We ran HSE06+D3(BJ) on TiMo3S6Te2 (space group P3m1) (+3% biaxial strain in the (0001) plane) and found that its atomic volume is 19.4 Å³ per atom.
When tetragonal Hf2Nb2Ga (space group I4/mmm) is calculated with HISS, the theoretical bandgap is 0.00 eV.
When CaF2 (space group Fm-3m) is calculated with HSE12s, the theoretical bandgap is 9.93 eV. As measured, it has a band gap of 12.0 eV.
When orthorhombic BeZnS2 (space group Pmn21) is calculated with HISS+SOC, the theoretical bandgap is 4.34 eV.
We ran r²SCAN on orthorhombic BaPdZn2Ge (space group Imm2) (at 2 GPa) and found that its minimum optical phonon frequency ω_min at the Γ point (imaginary modes negative) is -34.74 cm^-1.
We ran rev-vdW-DF2 on Ba5In (space group P4/mmm) (+2.4% biaxial strain in the (100) plane, other dimensions held) and found that its D(E) averaged from about 0.2 eV below to about 0.2 eV above EF is 1.479 states/eV per atom.
When rhombohedral Rh4SiP (space group R-3m) is calculated with PET-OMat-S (machine-learned potential) (remark: without LO-TO splitting), the highest phonon wavenumber at q = 0 (without LO–TO splitting) is 357 cm^-1.
We ran r2SCAN0 on orthorhombic Cu2In4SbAsTe4 (space group C222) and found that its theoretical bandgap is 1.48 eV.
We ran HISS on monoclinic BeZn3S2Se2 (space group Pm) and found that its bulk modulus K is 76 GPa.
We ran GGA-PBEsol on 211 MAX phase Ta2AlC (-2.4% biaxial strain in the (10-10) plane) and found that its minimum optical phonon frequency ω_min at the Γ point (imaginary modes negative) is 69.35 cm^-1.
We ran Hartree-Fock on monoclinic Hf3SnO8 (space group P2) and found that its theoretical direct band gap is 14.52 eV.
When YRhH6 (space group R-3m) is calculated with PET-MAD-S 1.6 (machine-learned potential), the minimum optical phonon frequency ω_min at the Γ point (imaginary modes negative) is 61.17 cm^-1.
We ran GFN1-xTB (tight binding) on trigonal NbWSSe3 (space group P3m1) (at 4 GPa) and found that its minimum optical phonon frequency ω_min at the Γ point (imaginary modes negative) is 29.27 cm^-1.
We ran GGA-PBEsol on monoclinic NaSbTi2O6 (space group C2/m) (remark: without LO-TO splitting) and found that its highest phonon wavenumber at q = 0 (without LO–TO splitting) is 808 cm^-1.
We ran GGA-PBEsol on stannite Cu2HgSiTe4 (space group I-42m) (+2% biaxial strain in the (110) plane) and found that its elastic strain energy is 6.411 meV per atom and its average in-plane stress (tensile positive) is 1.868 GPa.
When tetragonal AlGe2Sb (space group I-42d) (+0.8% biaxial strain in the (001) plane) is calculated with MS1, the atomic volume is 26.8 Å³ per atom.
We ran BLYP on tetragonal TaPd (space group P4/nmm) (+1.6% uniaxial strain along [100]) and found that its atomic volume is 17.5 Å³ per atom.
When trigonal Zr3S2Se4 (space group P-3m1) (+2% biaxial strain in the (0001) plane, other dimensions held) is calculated with rVV10, the theoretical bandgap is 0.50 eV.
When orthorhombic TaTiSi4 (space group F222) is calculated with SCAN+rVV10, the atomic volume is 14.1 Å³ per atom.
We ran PET-OMat-S (machine-learned potential) on hexagonal NbIrCo (space group P63/mmc) and found that its minimum optical phonon frequency ω_min at the Γ point (imaginary modes negative) is 103.1 cm^-1.
We ran r²SCAN on orthorhombic SnSi4C (space group Imm2) (at 8 GPa) and found that its longest Sn bond length in the first coordination shell is 2.208 Å and its dilatation ΔV/V is -6.989 %.
We ran MS-PBEl on tetragonal In3AuP4 (space group I-42m) (remark: doubtful: it includes the strain energy of another functional's geometry) and found that its formation energy is 0.00 eV atom⁻¹.
We ran GGA-PBEsol on tetragonal Zr4CdGa (space group I422) (+2% uniaxial strain along [110]) (remark: without LO-TO splitting) and found that its highest phonon wavenumber at q = 0 (without LO–TO splitting) is 270 cm^-1.
We ran PET-OMAD-S (machine-learned potential) on tetragonal ordered GaP0.25As0.5Sb0.25 (space group P-4m2) and found that its arithmetic mean of the Voigt and Reuss shear moduli is 35.47 GPa, its Hill-averaged Young's modulus is 89.46 GPa, its second-order elastic constant C11 is 116.9 GPa, its second-order elastic constant C12 is 25.29 GPa, its second-order elastic constant C13 is 45.85 GPa and its second-order elastic constant C33 is 93.88 GPa.
We ran r²SCAN on triclinic CaPb3Ga4O10 (space group P1) and found that its shear sound speed (polycrystalline) is 2.491 km s⁻¹ and its Debye temperature from elastic constants is 350.5 K.
We ran r²SCAN on hexagonal CuZnAs (space group P63mc) (+0.8% biaxial strain in the (11-20) plane) and found that its D(E) averaged from about 0.2 eV below to about 0.2 eV above EF is 0.055 states/eV per atom, its elastic strain energy is 0.821 meV per atom and its average in-plane stress (tensile positive) is 0.933 GPa.
When trigonal InGa3N3As (space group P3m1) is calculated with r²SCAN, the mass density is 6.129 g/cm³, the mean nearest-neighbor separation is 2.042 Å, the unit-cell parameter a is 3.456 Å, the lattice parameter c is 11.54 Å and the mean first-shell distance at the Ga site is 2.034 Å.
When W3GeSi2 (space group P4/mmm) is calculated with LAK (remark: doubtful: it includes the strain energy of another functional's geometry), the formation energy is 0.42 eV atom⁻¹.
We ran GGA-PBEsol on monoclinic AcInS2 (space group P21/m) and found that its bulk modulus K is 61 GPa.
We ran GGA-PBEsol on trigonal NaCaInF6 (space group P3) and found that its theoretical direct band gap is 4.591 eV.
When tetragonal ordered Cd0.25Zn0.75O (space group P-4m2) is calculated with HSE, the formation energy is -1.38 eV atom⁻¹.
When γ-CsPbI3 (space group Pnma) (-0.8% uniaxial strain along [100]) is calculated with HSE, the longest Cs bond length in the first coordination shell is 4.412 Å.